First-principles data

ZrTe (P-6m2)
functional: DFT (PBEsol)
volume: 23.2 Å³ per atom
expt.: volume 23.68 Å³/atom (diffraction)

W2SSe3 (P3m1), -0.5% uniaxial strain along [1-100]
functional: PBE+D3(BJ)
hole mass (harmonic mean over directions): 0.794 m_e
energy relative to the unstrained cell: 0.333 meV/atom
uniaxial stress, positive in tension: -1.039 GPa

damiaoite (In2Pt), (001) plane strained biaxially by -2%
functional: DFT (PBEsol)
remark: without LO-TO splitting
highest zone-center phonon frequency: 149 cm⁻¹

SnMoSi (P3212), (0001) plane strained biaxially by -3%
functional: MACE-MPA-0 (machine-learned potential)
volume: 15.8 Å³ per atom

Al4CuNi3 (R-3m), (0001) plane strained biaxially by +2%
functional: DFT (PBEsol)
strain normal to the (0001) plane: -0.872 %

LuYLa2O6 (P3m1), ε_biax = -3% in the (0001) plane, all other strains zero
functional: DFT (PBEsol)
mean in-plane stress, positive in tension: -13.06 GPa

WCO (C2/m)
functional: optB88-vdW
density of states within about 0.2 eV of the Fermi level: 0.372 states/eV per atom

CuAgCl2 (P3m1), (0001) plane strained biaxially by -1.2%
functional: PBE0
calculated band gap: 2.73 eV